DFT results

| compound | symmetry | system | measured | functional | remark | result |
|---|---|---|---|---|---|---|
| Y7OsPd40Sn8 | I4/mmm | nonmagnetic calculation | - | r2SCAN | - | formation energy from the elements -0.62 eV/atom |
| double perovskite barium indium tantalate | - | - | - | HSE06 | - | formation energy from the elements -2.77 eV/atom |
| HoTiO3Cl | C2/m | - | - | HSE06 | 4f levels left out | calculated minimum direct band gap 4.94 eV |
| Bi2Mn2O7 | I-42d | - | - | r2SCAN | - | formation energy from the elements -1.66 eV/atom |
| Zr4GaN2 | P63/mmc | (20-21) surface | - | r2SCAN | - | surface energy 1.87 J m⁻² |
| Zr3ON(0001) surface | R-3 | - | - | RPBE | - | H adsorption energy (RPBE) -0.872 eV |
| ScHfSi2 | Amm2 | (100) surface | - | r2SCAN | - | surface energy 1.66 J m⁻² |
| SrNb2O4 | Pbcm | - | - | HSE06 | - | net magnetization 0.00 μ_B/atom |
| K8Pb3MgCl16 | C2/m | - | - | r²SCAN+rVV10 | - | shear modulus G 10 GPa; Young's modulus 26 GPa |
| B2 FeCo | Pm-3m | (211) surface | - | r2SCAN | - | work function Φ 4.14 eV |
| Zr3O3N2 | Cmcm | nickel in an interstitial position | - | the study of a defect (r²SCAN, against HSE06's band edges) | - | interstitial E_f at EF = Eg/2 (elemental chemical potential) 1.38 eV |
| Mg3Mn5O4(BO3)4 | P1 | - | - | r²SCAN+U | the magnetic order is undecided | net magnetization 0.18 μ_B/atom |
| calcite lutetium borate | R-3c | - | volume 11.31 Å³/atom (diffraction) | r2SCAN | - | V/N 11.3 Å³ per atom |
| CuAlSiSe4 | I-4 | - | - | HSE06 | - | calculated bandgap energy 3.09 eV |
| CuAl2O4 | Fd-3m | (100) surface | - | r2SCAN | on (100), nearest to Cu and O | r²SCAN barrier height ΔE‡ for dissociating adsorbed H2 0.65 eV; Ea(H2(g) dissociative adsorption, r2SCAN) 0.57 eV; energy of the H2 dissociation transition state with the r2SCAN functional 0.57 eV |
| CeCu4Si3 | P4/mmm | - | - | r2SCAN | - | density ρ 6.48 g/cm3; E_hull (compound itself excluded from the hull) 52 meV atom⁻¹; E_coh per atom 4.56 eV/atom; D(EF) 0.52 per eV per atom |
| Zn3In2F8 | C2/m | - | - | a hybrid's calculation of manganese's light (HSE06 ΔSCF on r²SCAN+U's structure, scaled to measurement) | - | Mn²⁺ photoluminescence (PL) energy 2.027 eV |
| In2GeSe2 | P-3m1 | neutral vacant selenium site, at the Se-rich extreme | - | r²SCAN+rVV10 | - | formation enthalpy 2.65 eV |
| Zr3Rh4Ga8 | Fm-3m | - | - | r2SCAN | - | shear modulus G 65 GPa; Young's modulus 172 GPa |
| SbAsSe3 | Pnma | - | - | r2SCAN | - | r2SCAN electronic dielectric constant 17.95 |
| KPrMo2O8 | I-4 | - | - | HSE06 | 4f levels left out | calculated bandgap energy 4.85 eV |
| TiCuSi | Pnma | - | - | r2SCAN | - | V/N 13.6 Å³ per atom |
| SmAuIn | P-62m | - | - | r2SCAN | 4f moments left out | net magnetization 0.00 μ_B/atom |
| FeCrO3 | R-3 | - | - | r²SCAN+U | - | surface oxygen vacancy formation energy 4.38 eV |
| strontium aluminate | P2_1 | fluorine in an interstitial position | - | r2SCAN | - | binding energy of a single interstitial F atom 1.11 eV; excess volume of the cell with one added F atom over the pristine cell 2.7 Å3; net cell magnetic moment change ΔM for one added F atom 1 μ_B |
| ordered Mg0.5Hg0.5SnAs2 | I-4 | - | - | the study of doping limits (r²SCAN+rVV10, against HSE06's band edges) | - | upper limit of the Fermi level under n-type doping, measured down from the CBM -0.63 eV; p-type pinning level E_pin − E_VBM 0.31 eV |
| ZnBeSi2N4(110) surface | I-4 | - | - | r²SCAN+rVV10 | from the mean of two faces 0.9 eV apart | semilocal EA 2.67 eV; IE (semilocal DFT) 6.66 eV |
| UZrN2 | R-3m | - | - | r²SCAN, from the Fermi surface | - | mean free-carrier plasma frequency ωpl 4.31 eV |
| Ti2W | P-3m1 | nonmagnetic calculation | - | r2SCAN | - | calculated bandgap energy 0.00 eV |
| La3Mo2N6 | I4/mmm | - | - | r2SCAN | - | net magnetization 0.00 μ_B/atom |
| dititanium nitride(130) surface | Cmcm | - | - | PBEsol | - | work function Φ 3.52 eV |
| Al4SnO7 | Pmn2_1 | - | - | HSE06 | - | formation energy from the elements -2.74 eV/atom |